Simulation summary

At the r²SCAN+D4 level, Ca2NaKCl2Br4 in No. 38 shows an ε∞ (isotropic average) of 2.844 and a zero-frequency electronic refractive index (directional average) of 1.686. According to r²SCAN+D4, zinc-blende beryllium selenide has an ε∞ (isotropic average) of 5.583, a zero-frequency electronic refractive index (directional average) of 2.363 and a ne − no of 0.000. As measured, it has an electronic permittivity of 6.1. According to r²SCAN+D3(BJ), Ba2Sb2O5 in No. 14 has an ε∞ (isotropic average) of 4.569 and a zero-frequency electronic refractive index (directional average) of 2.137. At the GGA-PBEsol level, CuK4RbO2Te in No. 123 (remark: doubtful) shows an ε∞ (isotropic average) of 3.493 and a zero-frequency electronic refractive index (directional average) of 1.869. According to GGA-PBEsol, AuSbS2 in P-1 (remark: doubtful) has an ε∞ (isotropic average) of 10.45 and a zero-frequency electronic refractive index (directional average) of 3.232. According to N12, NbTaIn2O8 in No. 3 has an ε∞ (isotropic average) of 4.909 and a zero-frequency electronic refractive index (directional average) of 2.216. At the r²SCAN+D3(BJ) level, K2Sr2AsPO8 in No. 38 shows an ε∞ (isotropic average) of 2.653 and a zero-frequency electronic refractive index (directional average) of 1.629. At the r²SCAN level, Sc2O3 (scandium oxide) in No. 114 shows an ε∞ (isotropic average) of 3.733, a zero-frequency electronic refractive index (directional average) of 1.932 and a ne − no of -0.001. In the lab, Sc2O3 (Ia-3) shows an electronic permittivity of 3.96 (square of refractive index) and a refractive index of 1.9943 (single crystal, at 589.3 nm, small-prism refractometry). At the r²SCAN level, TaAsO5 in P4/n shows an ε∞ (isotropic average) of 4.017 and a zero-frequency electronic refractive index (directional average) of 2.004. According to GGA-PBEsol, BeMg3Se4 in No. 215 has an ε∞ (isotropic average) of 5.135, an orientation-averaged phonon thermal conductivity at room temperature of 15.73 W/(m K), a mean phonon thermal conductivity κph at room temperature, excluding phonon-isotope scattering of 17.01 W/(m K), a zero-frequency electronic refractive index (directional average) of 2.266 and a ne − no of 0.000. According to r²SCAN, Ca2Si3GeO10 in No. 2 has an ε∞ (isotropic average) of 3.177 and a zero-frequency electronic refractive index (directional average) of 1.782. According to SOGGA11, AgSrPO4 in No. 63 has an ε∞ (isotropic average) of 3.103 and a zero-frequency electronic refractive index (directional average) of 1.762.